First-principles data

Cu2MgBa(11-20) surface (P63/mmc, no. 194) (9.0 Å film) was studied in HSE12, where its work function equals 2.8 eV.
Ga4Rh5Ti(110) surface (P4/mmm, no. 123) (8.3 Å film) was studied in MACE-MPA-0 (machine-learned potential), where its surface energy equals 1.2 J m-2.
Within BEEF-vdW, neutral tantalum on the platinum site (site 1 of 2) in Pt2Co4MoTa (Amm2, no. 38) (32-atom cell, from the pure elements) (remark: doubtful: it includes the strain energy of another functional's geometry) is found to have an E_f of 1.4 eV.
Within optB88-vdW, InRh2Ba(11-20) surface (R-3m, no. 166) (11.5 Å film) is found to have a D(E) averaged from about 0.2 eV below to about 0.2 eV above EF of 0.701 states/eV per atom.
Within PBEsol+DMFT, MnSc3N (R-3c, no. 167) is found to have a maximum long-time d-shell magnetic moment in the paramagnetic phase of 3.115 μB and a largest equal-time local magnetic moment of any d shell of 3.352 μB.
Within mBEEF, a two-dimensional structure of Ga6Te5Se (remark: doubtful) is found to have a conduction band minimum below the vacuum level of 3.7 eV.
A sheet of LiAlP2S6 (C2/c) (1 layer) was studied in r²SCAN+D3(BJ), where its conduction band minimum below the vacuum level equals 3.4 eV.
A slab model of the (001) surface of TiRbSe2 (about 8 Å thick (on the ordered crystal's own axes), with Te for the outermost Se) was studied in r2SCAN meta-GGA, where its IP equals 4.7 eV.
ordered FrBr0.8I0.2 (Immm, no. 71) was studied in r2SCAN meta-GGA, where its volume per atom equals 54 Å³/atom.
Within HSE06 hybrid DFT, tellurium-site selenium in AuCo2Te4 (I41/amd, no. 141) (1 in 16) is found to have a D(E) averaged from about 0.4 eV below to about 0.4 eV above EF of 0.257 states/eV per atom.
Zr2Si (I4/mcm, no. 140) was studied in HSE03, where its D(E) averaged from about 0.4 eV below to about 0.4 eV above EF equals 0.441 states/eV per atom.
AlGa2BAs4(11-20) surface (R3m, no. 160) (7.7 Å film) was studied in HSE06 hybrid DFT, where its surface energy equals 0.6 J m-2.
LaZnGe (Cmcm) was studied in GGA-PBEsol, where its compression modulus equals 80 GPa.
ordered AgSn0.5Ge0.5Br3 (R3, no. 146) was studied in HSE06 hybrid DFT, where its calculated largest energy gap near the Fermi level equals 3.463 eV and its calculated energy gap between occupied and unoccupied states equals 3.463 eV.
Neutral palladium on the antimony site (site 2 of 3) in Pd3CaSr2Sb4 (P-4m2, no. 115) (30-atom cell) was studied in DFT-LDA, where its D(E) averaged from about 0.4 eV below to about 0.4 eV above EF equals 0.458 states/eV per atom.
A neutral zirconium vacancy (13-fold site) in RhZr6As2 (P31m, no. 157) (27-atom cell) was studied in r2SCAN meta-GGA, where its D(E) averaged from about 0.4 eV below to about 0.4 eV above EF equals 0.816 states/eV per atom.
V2Cd2O7 (C2/m, no. 12) was studied in GGA-PBEsol, where its volume per atom equals 14 Å³/atom. Experimentally, V2Cd2O7 (P-1) has a volume of 12.79 Å³/atom (296 K, diffraction).
Within DFT-LDA, the (001) surface of Nb6Mo5Pt (Immm) (20.3 Å film) (remark: doubtful: it includes the strain energy of another functional's geometry) is found to have a surface energy of 3.3 J m-2.
A neutral Te vacancy (site 2 of 2) in a sheet of In8Te2Se3S3 (32-atom cell, from the pure elements) was studied in r2SCAN meta-GGA, where its E_f equals 1.8 eV.
Within rVV10, a two-dimensional structure of Bi3S4 (R-3m, no. 166) (2 layers) (remark: doubtful) is found to have a work function of 5.0 eV.
PtSnMoS6 (P312) was studied in HLE17 (remark: doubtful: the gap is so narrow that the bands may be inverted), where its hole effective mass mh* harmonically averaged over directions equals 0.831 m0.
Within HSE06 hybrid DFT, ordered In0.5Ga0.5P (P-4m2, no. 115) is found to have a calculated largest energy gap near the Fermi level of 1.804 eV and a calculated energy gap between occupied and unoccupied states of 1.804 eV. Experiment gives In0.5Ga0.5P (phase not stated) a band gap of 1.8 eV.
Within r2SCAN meta-GGA, RhAgRb2Cl6(10-10) surface (P-3m1, no. 164) (12.0 Å film) is found to have a mean nearest-neighbour (NN) spacing of 2.592 Å, a geometric slab thickness excluding atomic radii of 9.945 Å and a shortest nearest-neighbor distance of 2.368 Å.
Within PET-MAD-S 1.6 (machine-learned potential), aluminum-site tin (next to 1 Al) in Al4Ca5 (C2/m, no. 12) (1 in 16) is found to have a ΔE_sub of -1.5 eV.